First-principles data

Compound  Space group  experiment  Theory  Result
potassium metaborate  R-3c, No. 167  -  DFT-HSE06  calculated direct band gap 5.98 eV
CoP2  P21/c  band gap 0.34 eV (powder, temperature dependence of resistivity)  DFT-r2SCAN  calculated direct band gap 0.58 eV
Ra2SrF6  I4/mmm  -  DFT-HSE06  calculated direct band gap 8.04 eV; mass per unit volume 6.04 g/cm3; E_hull (compound itself excluded from the hull) 29 meV per atom
silver iodide  Cmcm, No. 63  AgI (P63mc): band gap 2.8 eV  DFT-HSE06  calculated direct band gap 2.44 eV
lead(II) sulfide  I4_1/amd, No. 141  PbS (rocksalt, Fm-3m): smallest direct gap 0.41 eV (300 K, direct)  DFT-HSE06  calculated direct band gap 1.79 eV
Re2Se3S  P-1, No. 2  -  DFT-HSE06  calculated direct band gap 1.80 eV
Sb2SiO5  C2/c, No. 15  -  DFT-HSE06  calculated direct band gap 4.59 eV
TiNaRbO3  C2/c, No. 15  -  DFT-HSE06  calculated direct band gap 5.40 eV
Pb2GeF8  C2/m  -  DFT-HSE06  calculated direct band gap 6.23 eV
Sn2AlCuP4  I-42m, No. 121  -  DFT-HSE06  calculated direct band gap 1.28 eV; mass per unit volume 4.25 g/cm3
AlNaS2  I4/mcm, No. 140  -  DFT-HSE06  calculated direct band gap 4.53 eV
NbAuCs2S4  P2_1/m, No. 11  -  DFT-HSE06  calculated direct band gap 2.72 eV
strontium metaniobate  P-31m, No. 162  SrNb2O6 (P21/c): band gap 4.18 eV (powder, UV-vis diffuse reflectance absorption edge)  DFT-HSE06  calculated direct band gap 5.30 eV
AlNaSiO4  Pna2_1, No. 33  -  r²SCAN+rVV10  calculated direct band gap 5.31 eV
InGe2SCl  P3m1, No. 156  -  DFT-HSE06  calculated direct band gap 1.19 eV
Ta2La2SrN6  I4/mmm, No. 139  -  DFT-HSE06  calculated direct band gap 0.87 eV